Calculated properties

PBE predicts that the (100) surface of WMo (Cmmm) (6.4 Å film) has a surface energy of 3.6 J/m².

r2SCAN gives a (11$\bar{2}$0) slab of rhombohedral Al$_2$CS (R3m) (5.2-Å-thick slab) a surface energy of 1.5 J/m².

PET-OMat-S+D3(BJ) (machine-learned potential) gives Te(Br) in orthorhombic ordered TiNCl0.5Br0.5 (#25) (1 in 4) a substitution energy of 2.5 eV.

TPSS gives a (001) slab of monoclinic NaSbO$_2$ (C2/c) (10.9-Å-thick slab) (remark: doubtful: it includes the strain energy of another functional's geometry) a surface energy of 0.4 J/m².

RPBE predicts that a (010) slab of orthorhombic AlCuPt (Ima2) (9.8-Å-thick slab) has a calculated band gap of 0.0 eV.

PBEsol gives Mo substituting for Ta in C15 TaV2 (Fd-3m) (1 in 8) (remark: doubtful) a density of states within about 0.4 eV of the Fermi level of 0.914 states/eV per atom.

PET-OMAD-S (machine-learned potential) predicts that cubic ordered Al$_{0.25}$Ga$_{0.75}$Sb (P$\bar{4}$3m) has a bulk modulus of 48 GPa.

PBE gives the (11-20) surface of Cd2ZnTe3 (P3m1) (4.6 Å film) a mean distance to the nearest neighbour of 2.700 Å, a distance between the film's outermost nuclei of 2.954 Å and a shortest distance between two atoms of 2.601 Å.

rVV10 predicts that a sheet of SnCdSSe (R3m) (2 layers) (remark: doubtful) has an ionization potential of 5.3 eV.

HSE06 gives wurtzite AlP a calculated widest gap near the Fermi level of 2.812 eV and a calculated gap between filled and empty levels of 2.812 eV. As measured, AlP (F-43m) has a band gap of 2.49 eV.

r2SCAN predicts that a (100) slab of tetragonal CdBaPF (P4/nmm) (10.9-Å-thick slab) has an ionization potential of 3.7 eV.

PBEsol gives orthorhombic PtTiSi$_2$ (Pmn2$_1$) a density of states within about 0.2 eV of the Fermi level of 0.435 states/eV per atom.

PBE+D3(BJ) gives an ultrathin sheet of trigonal ZrHf$_2$Se$_6$ (P$\bar{3}$1m) (thickness of 4 layers) a mean distance to the nearest neighbour of 2.672 Å, a height between the outermost atoms of 21.40 Å and a mean spacing of the layers of 6.072 Å.

PBEsol predicts that orthorhombic ordered In$_{0.5}$Ga$_{0.5}$As$_{0.25}$P$_{0.75}$ (Fmm2) has an energy of mixing from InGaP2 and InGaAs2 in the P-4m2 structure of 3.502 meV/atom.

r2SCAN predicts that a (110) slab of L10 FeNi (8.7-Å-thick slab) has a work function of 4.6 eV.

PBEsol+D3(BJ) gives a neutral O vacancy (next to 1 Ge and 2 Si) in GeSiO4 (Cmmm) (under -1.5% of biaxial strain in the (001) plane ({001} on the underlying tetragonal axes), 24-atom cell, from the pure elements) (remark: doubtful: it includes the strain energy of another functional's geometry) a formation energy of 4.7 eV.

EAM (force field) predicts that a (10$\bar{1}$0) slab of trigonal CuAl$_2$ (P$\bar{3}$m1) (5.0-Å-thick slab) has a surface energy of 1.2 J/m².

PBEsol predicts that a (0001) slab of corundum-type In$_2$O$_3$ (4.8-Å-thick slab) has a mean distance to the nearest neighbour of 2.024 Å, a distance between the film's outermost nuclei of 3.116 Å and a shortest distance between two atoms of 1.991 Å.

PBEsol gives orthorhombic SnS (Pnma) a lattice constant a of 11.14 Å, a lattice constant b of 3.989 Å, a lattice constant c of 4.228 Å, a density of 5.332 g/cm³, a mean distance to the nearest neighbour of 2.625 Å and a shortest distance between two atoms of 2.625 Å. In the lab, it shows a = 11.4, b = 4.091, c = 4.21 Å (diffraction, on the paper's own axes) and a density of 5.08 g/cm³ (288 to 298 K).

HSE06 predicts that a neutral Si-site vacancy (next to 1 Si and 3 Sn) in trigonal SnSi$_2$ (P3m1) (24-atom simulation cell) (remark: doubtful) has a net spin moment of the cell of 0.500 μB and a largest spin moment on one atom of 0.103 μB.

PBEsol predicts that tetragonal Al$_2$Zn$_2$Pt$_7$Pd$_5$ (I$\bar{4}$2m) has a density of states within about 0.4 eV of the Fermi level of 0.750 states/eV per atom and an energy of mixing from Pt6ZnAl and Pd6ZnAl in the P4/mmm structure of -5.062 meV/atom.

PBE gives zinc blende MgTe a static dielectric constant of 8. In the lab, MgTe (β, wurtzite, P63mc) shows a static permittivity of 6.1.

PBEsol predicts that GeSnSi4N8 (Pm) has a volume of 12 Å³ per atom.

r2SCAN gives monoclinic Al$_5$ScN$_6$ (C2/m) a volume of 9 Å³ per atom.